According to MACE-MPA-0 (machine-learned potential), AuBiNi2 in #225 has a shear modulus (Hill average) of 16.67 GPa, a Young's modulus (Hill average) of 47.57 GPa, an elastic constant C11 of 121.2 GPa, an elastic constant C12 of 102.1 GPa, an elastic constant C44 of 24.21 GPa and a Poisson's ratio (Hill average) of 0.427. According to SevenNet-0 (machine-learned potential), Mo6PtAl in Pm-3 (-1% uniaxial strain along [001]) has an energy relative to the unstrained cell of 2.180 meV/atom and a uniaxial stress, positive in tension of -4.419 GPa. Experimentally, SiC (P3m1) at ambient pressure has a volume of 10.33 Å³/atom (diffraction). According to DFT (PBEsol), SiC in R3m (at 3 GPa) has a volume of 10 Å³ per atom. At the DFT (r2SCAN) level, PbS2Ta in #194 shows a volume of 22 Å³ per atom. According to HSE06@PBE, CdZnS2 in Pm (-0.75% biaxial strain in the (001) plane) has a calculated smallest direct gap of 2.393 eV. At the DFT (PBEsol) level, tetragonal O3SrZr in #140 (+2.4% biaxial strain in the (001) plane, other dimensions held) shows an energy relative to the unstrained cell of 15.20 meV/atom and a mean in-plane stress, positive in tension of 7.316 GPa. According to CHGNet 0.3.0 (machine-learned potential), GaAl3O6 in R-3 has a volume of 10 Å³ per atom. According to DFT (PBEsol), Na2CaOF2 in P4/mmm (+1% biaxial strain in the (001) plane) has a volume of 17 Å³ per atom. At the DFT (PBE) level, a 2D slab of PbSe (+1.2% biaxial strain in its plane) shows an electron affinity of 3.3 eV. According to LAK, CrN2Ta in #123 has a density of states within about 0.2 eV of the Fermi level of 0.416 states/eV per atom, a spin polarisation near the Fermi level of 20.67 % and a largest spin moment on one atom of 2.977 μB. At the DFT (r2SCAN) level, Na2NbO6Ta in #123 shows a lowest optical phonon at the zone centre (negative if imaginary) of -163.0 cm⁻¹. At the DFT (PBEsol) level, O6Pb2SbV in #38 shows a lattice constant a of 8.077 Å, a lattice constant b of 5.623 Å, a lattice constant c of 5.676 Å, a density of 8.800 g/cm³ and a mean distance to the nearest neighbour of 2.066 Å. According to MACE-MPA-0 (machine-learned potential), MoNiP in #189 has a formation energy of -0.3 eV per atom. According to DFT (r2SCAN), AlInN2 in #8 (+1.5% biaxial strain in the (001) plane, other dimensions held) has a static dielectric constant of 11. According to DFT (PBE), NbWCN in Pmm2 (remark: doubtful: it includes the strain energy of another functional's geometry) has an energy relative to the Cm order of -5.056 meV/atom. At the DFT-LDA level, CdISbSn in #59 (at 2 GPa) shows a volume of 28 Å³ per atom.